Calculated properties

According to DFT-HSE06, MnIr3 (Pm-3m) (remark: doubtful) has a minimum optical phonon frequency ω_min at the Γ point (imaginary modes negative) of 105.1 1/cm. According to r²SCAN+D3(BJ), BMg₃N₃ (P6₃/m) has a me* of 0.33 m0. According to DFT-r2SCAN, ordered Hf₀.₂₅Zr₀.₅Ti₀.₂₅O₂ (Pm) has a volume per atom of 19.9 Å3/atom. According to DFT-PBEsol, intermetallic Hf₂ZrCu (P4/mmm) has an intrinsic resistivity at 300 K of 41.1 micro-ohm cm. According to evGW0@r²SCAN, TaBiV2O10 (Amm2) has a theoretical electronic band gap of 2.64 eV. According to DFT-PBEsol, ordered Mg₀.₅Cd₀.₂₅Zn₀.₂₅Te (P4̄m2) (remark: without LO-TO splitting) has an ω_max(Γ) of 288 1/cm. According to MS-B86bl, InAl₂P₃ (indium aluminum phosphide) (I4̄m2) has a theoretical lowest direct band-gap energy E_dir of 2.110 eV. At the DFT-HSE06 level, Heusler Ru₂SnZr (remark: doubtful) shows a theoretical electronic band gap of 0.49 eV. At the SOGGA level, RuCuP (ruthenium copper phosphide) (F4̄3m) shows a minimum optical phonon frequency ω_min at the Γ point (imaginary modes negative) of 227.7 1/cm. At the DFT-PBEsol level, Cd₂Pt₃Si (cadmium platinum silicide) (R3̄m) shows an elastic stiffness constant C44 of 44.17 GPa, a Hill-averaged Poisson ratio of 0.345, a polycrystalline longitudinal elastic wave velocity vl of 4.308 km s⁻¹, a vt (polycrystal) of 2.097 km s⁻¹ and an elastic-constant Debye temperature TD of 276.3 K. At the PBEsol+U level, ordered Mg₀.₅Cd₀.₂₅Zn₀.₂₅O (P3m1) shows a hole conductivity effective mass (directional harmonic mean) of 1.088 m0. According to SevenNet-l3i5 (machine-learned potential), intermetallic Li₃LaBi₂ (P3̄m1) (remark: without LO-TO splitting) has an ω_max(Γ) of 346 1/cm. According to r²SCAN+rVV10, ISi₂ (R3̄m) has a minimum optical phonon frequency ω_min at the Γ point (imaginary modes negative) of 28.44 1/cm, a Tr(κL)/3 at 300 K of 17.19 W/(m·K), a lattice contribution to the thermal conductivity normal to the c axis at 300 K of 25.15 W/(m·K) and a directionally averaged lattice thermal conductivity at 300 K without isotope scattering of 17.71 W/(m·K). According to DFT (LDA), AsCsHNa (P3m1) has a volume per atom of 26.1 Å3/atom. At the DFT-r2SCAN level, In2GeS (R-3m) shows a density of states within about 0.2 eV of the Fermi energy of 0.387 states/eV per atom and a mean magnitude of the group velocity on the Fermi surface of 8.243 10⁵ m/s. At the DFT-PBEsol level, intermetallic ZrVSn (P4/nmm) shows an enthalpy of formation of -0.35 eV/atom. According to DFT-r2SCAN, AtH₄N (Imm2) (+2% biaxial (001) strain at constant perpendicular cell length) has a minimum optical phonon frequency ω_min at the Γ point (imaginary modes negative) of -107.7 1/cm, a relative permittivity εr (electronic contribution, averaged over directions) of 3.014 and a mean long-wavelength refractive index of 1.736. According to DFT-r2SCAN, NaScPb₂O₆ (sodium scandium lead oxide) (R3) ((101̄0)-plane biaxial strain: +1%) has a minimum optical phonon frequency ω_min at the Γ point (imaginary modes negative) of 121.9 1/cm, a relative permittivity εr (electronic contribution, averaged over directions) of 5.696 and a mean long-wavelength refractive index of 2.386. At the DFT-r2SCAN level, rutile TiO2 (P42/mnm) (+5.4% shear strain between [110] and [001]) shows a relative permittivity εr (electronic contribution, averaged over directions) of 7.022 and a mean long-wavelength refractive index of 2.650. Experimentally, unstrained TiO2 (rutile, P42/mnm) has an electronic permittivity of 7.37 (weighted mean over directions) and a refractive index of 2.9 (larger of the two principal indices). At the SevenNet-l3i5 (machine-learned potential) level, CdGeK₂O₄ (I4̄) shows an enthalpy of formation of -1.61 eV/atom. At the DFT-PBEsol level, Pb3As4 (P-43m) shows a B0 of 28 GPa. According to DFT-r2SCAN, ordered Cs₀.₅K₀.₅AgO₂ (C2) has an ε(0) of 6.6. At the DFT-r2SCAN level, Ga2Al3N5 (Imm2) shows a me* of 0.27 m0. According to BLYP, Sr₂Se₃ (strontium selenide) (I4₁md) (2 GPa) has a volume per atom of 29.1 Å3/atom. According to MACE-MPA-0 (machine-learned potential), ScHf₂N₂ (scandium hafnium nitride) (Immm) has a minimum optical phonon frequency ω_min at the Γ point (imaginary modes negative) of 129.0 1/cm. At the DFT-PBEsol level, Ga₂SeTe₂ (Cc) ((010)-plane biaxial strain: -1%) (remark: doubtful) shows a relative permittivity εr (electronic contribution, averaged over directions) of 10.10 and a mean long-wavelength refractive index of 3.178. At the SevenNet-0 (machine-learned potential) level, La₂ZnTiO₆ (lanthanum zinc titanium oxide) (R3̄) shows a volume per atom of 12.6 Å3/atom. As measured, La2ZnTiO6 (P21/c) has a volume of 12.33 Å³/atom (diffraction). At the optPBE-vdW level, NbF2Cl2 (P2/c) (at 4.5 GPa) shows a density of states within about 0.2 eV of the Fermi energy of 1.078 states/eV per atom. At the DFT-HSE06 level, ordered Si₀.₅Ge₀.₅ (Imm2) shows a theoretical lowest direct band-gap energy E_dir of 0.885 eV. According to DFT-HSE06, Hf2Ti2N3 (Imm2) (remark: doubtful: the average over energy may be far from the value at the Fermi level itself, and can even change the other way) has a density of states within about 0.2 eV of the Fermi energy of 0.288 states/eV per atom. According to DFT-PBEsol, PdIn₄Sb (palladium indium antimonide) (C2/m) has a theoretical electronic band gap of 0.00 eV. According to DFT-r2SCAN, AuGa (P-6m2) has a volume per atom of 19.0 Å3/atom. As measured, AuGa (Pnma) has a volume of 17.14 Å³/atom (diffraction).